Calculated properties

PBEsol gives NbTaLiKO$_6$ [C2, #5] a static ε$_r$ of 14.

r²SCAN+D4 predicts that RbO$_3$Br [R3m, #160] has a static ε$_r$ of 6.

PBEsol predicts that AgCsCl$_2$ [P4/nmm, #129] has a static ε$_r$ of 9.

PBEsol gives double perovskite TaScBa$_2$O$_6$ [Fm$\bar{3}$m, #225] a static ε$_r$ of 39.

PBEsol gives Mg2SiGeAs4 [I-4] (remark: doubtful) a static ε$_r$ of 14.

Experimentally, MgO (Fm-3m) has a static permittivity of 9.6 (298 K, dc). PBEsol gives B1 MgO a static ε$_r$ of 10.

PBEsol gives AlB$_3$N$_4$ [Amm2, #38] a static ε$_r$ of 8.

r²SCAN+D3(BJ)-ATM gives Si$_3$GeO$_8$ [P1, #1] a static ε$_r$ of 4.

In the lab, AlLaO3 (perovskite, R-3c) shows a static permittivity of 24 (300 K, length-dependent impedance measurement). PBEsol predicts that AlLaO$_3$ [C2/m, #12] has a static ε$_r$ of 12.

r2SCAN gives Sn$_2$GeSiO$_8$ [C2, #5] a static ε$_r$ of 6.

Experiment gives BiVO4 (C2/c) a static permittivity of 68 (ceramic, microwave frequency). PBEsol gives tetragonal zircon BiVO4 [I41/amd] a static ε$_r$ of 35.

PBEsol predicts that PtPd$_2$Cs$_2$S$_4$ [Fmmm, #69] has a static ε$_r$ of 10.

PBEsol gives Li$_2$H$_4$O$_2$BrCl [P2$_1$/m, #11] a static ε$_r$ of 10.

LDA predicts that Ge5SiN8 [I-4] has a static ε$_r$ of 11.

PBEsol predicts that Li$_3$Sb [Immm, #71] (remark: doubtful) has a static ε$_r$ of 21.

PBEsol predicts that AlInGa2Zn2O8 [C2/m] has a static ε$_r$ of 11.

PBEsol predicts that Al$_4$ZnMgSe$_8$ [F$\bar{4}$3m, #216] has a static ε$_r$ of 12.

PBE+D3(BJ) predicts that SbAsI$_6$ [R3, #146] has a static ε$_r$ of 18.

PBE+D3(BJ) predicts that beta-H$_2$CdO$_2$ has a static ε$_r$ of 8.

Experiment gives KCl (NaCl type, Fm-3m) a static permittivity of 4.84. PBE predicts that KCl [Pm$\bar{3}$m, #221] has a static ε$_r$ of 10.

PBEsol gives In2GaAl2P5 [Cm] a static ε$_r$ of 12.

PBEsol gives CdCa$_2$C$_3$N$_6$ [C2/m, #12] a static ε$_r$ of 9.

PBEsol gives Y3BiO4S2 [Amm2] a static ε$_r$ of 54.

PBEsol gives Ga$_2$InSc$_3$N$_6$ [C2/m, #12] a static ε$_r$ of 55.

PBEsol predicts that Cs3RbO4 [C2] has a static ε$_r$ of 7.

PBEsol gives Mg2LaTaO6 [R-3] a static ε$_r$ of 37.

PBE predicts that TiCu$_2$LiNaSe$_4$ [P$\bar{4}$2m, #111] has a static ε$_r$ of 7.

PBE gives AlInN$_2$ [P3m1, #156] (remark: doubtful) a static ε$_r$ of 12.

PBEsol predicts that Zn2TeS [P-4m2] (remark: doubtful) has a static ε$_r$ of 11.

PBE+D3(BJ) gives ZrHfCl$_8$ [P2, #3] a static ε$_r$ of 6.

LDA gives Li$_2$NaSb [P6$_3$mc, #186] (remark: doubtful) a static ε$_r$ of 12.

PBEsol gives InSc$_2$YN$_4$ [I$\bar{4}$m2, #119] (remark: doubtful) a static ε$_r$ of 70.